DFT results

In experiments on CdCr2S4 (normal cubic spinel, Fd-3m), the ordered moment is 3 μB (single crystal, for Cr, 2 K, SQUID magnetometry). spinel CdCr2S4 (Fd-3m) (spins ferromagnetic) was studied in DFT (PBEsol), where its max. atomic spin moment ms equals 2.712 Bohr magnetons.
Within PBE+U, Eu1 O8 W2 Zn1 (P2/c, monoclinic) is found to have a max. atomic spin moment ms of 6.710 Bohr magnetons.
Within r2SCAN meta-GGA, F7 Mn2 Rb1 (Cmmm, orthorhombic) is found to have a max. atomic spin moment ms of 3.760 Bohr magnetons.
As measured, BiFeO3 (R3c) has an ordered moment of 3.9 μB (for Fe, give or take 0.2, including the spin that spreads onto neighbouring oxygen, at 5 K, by inelastic neutron scattering, on a single crystal). R-phase BiFeO3 (ε_biax = +2.4% in the (0001) plane) was studied in DFT (PBEsol), where its max. atomic spin moment ms equals 3.641 Bohr magnetons and its average in-plane stress (tensile positive) equals 6.956 GPa.
Al4 O9 V2 (Pbam, orthorhombic) was studied in r2SCAN meta-GGA, where its max. atomic spin moment ms equals 1.860 Bohr magnetons.
Ag7 Fe2 O6 Rb1 (C2/m, monoclinic) was studied in r2SCAN meta-GGA, where its max. atomic spin moment ms equals 3.580 Bohr magnetons.
Within PBE+U, Co1 Ir3 O6 (Cmmm, orthorhombic) is found to have a max. atomic spin moment ms of 2.700 Bohr magnetons.
In experiments on unstrained MnTiO3 (R3c), the ordered moment is 3.9 μB (for Mn, at 2 K, by neutron diffraction). LiNbO3-type MnTiO3 (ε_biax = -2.25% in the (0001) plane) was studied in DFT-LDA, where its max. atomic spin moment ms equals 4.311 Bohr magnetons.
K3 Mn2 Ni1 O6 (P-1, triclinic) was studied in PBE+U, where its max. atomic spin moment ms equals 3.820 Bohr magnetons.
Within optB86b-vdW+U, MnHg2Te3 (Cm) (+4.5% shear strain between [010] and [001]) is found to have a max. atomic spin moment ms of 4.415 Bohr magnetons.
Within PBE+U, B4 Co3 Mn3 O12 (R3, rhombohedral) is found to have a max. atomic spin moment ms of 4.610 Bohr magnetons.
Ag1 Cu1 F4 Na1 (Pc, monoclinic) (+6.75% [010]/[001] shear strain) was studied in PBE+D3, where its max. atomic spin moment ms equals 0.696 Bohr magnetons.